Simulation summary

## hexagonal GaP
GGA-PBE results
atomic volume: 21.0 Å^3/atom
experimental value: GaP (F-43m): volume 20.24 Å³/atom (diffraction)

## B2 PtAl (space group Pm-3m)
EAM (force field) results
atomic volume: 15.4 Å^3/atom